Crystal  Space group  System  Theory  Remark  Result  observed
monoclinic ZrNbGe₂Si₂  #5  -  MACE-MPA-0 (machine-learned potential)  -  formation energy from the elements -0.5 eV per atom  -
Al2AsP  F-43m  -  PBEsol  -  calculated band gap 1.3 eV  -
zinc-blende GaN  -  +3% isotropic strain within the (001) plane  HSE06@PBE  -  calculated band gap 2.6 eV  unstrained GaN (zincblende, F-43m): band gap 3.3 eV (low temperature)
K3NaW2O6  P-3  -  PBEsol  -  volume 20 Å3/atom  -
Al2SeS  P-6m2  -  PET-OMat-S+D3(BJ) (machine-learned potential)  without LO-TO splitting  highest optical phonon frequency at Γ 471 cm⁻¹  -
ZrN  P63/mmc  +1% uniaxial strain along [0001], other dimensions held  PBEsol  -  electronic density of states near the Fermi level (within about 0.2 eV) 0.395 states/eV per atom; average electron speed at the Fermi level 4.543 10⁵ m/s; strain energy per atom 2.200 meV atom⁻¹; uniaxial tensile stress (negative in compression) 5.614 GPa  -
β-Ge₃N₄  #176  -  HSE06  -  calculated direct gap Eg,dir 3.465 eV  -
hexagonal Li₈GeO₆  #185  under uniaxial strain of -0.5% in the [11̄00] direction  rigid-ion Morse (force field)  -  volume 10 Å3/atom  unstrained Li8GeO6 (P63cm): volume 9.37 Å³/atom (diffraction)
monoclinic MnC₂O₆  #14  antiferromagnetic order between adjacent (001) planes  r²SCAN+D3(BJ)  -  volume 13 Å3/atom  MnC2O6 (C2/c): volume 14.68 Å³/atom (diffraction)
Zn2InGa3O8  R-3m  -  MACE-MPA-0 (machine-learned potential)  -  volume 11 Å3/atom  -
monoclinic TiSiO₄  #14  at the lattice parameters of SnSiO₄  PBEsol  -  effective mass of electrons 2.07 m0  -
rhombohedral SnZnS₂  #160  ε_biax = +2.4% in the (0001) plane, all other strains zero  rev-vdW-DF2  -  calculated band gap 0.8 eV  -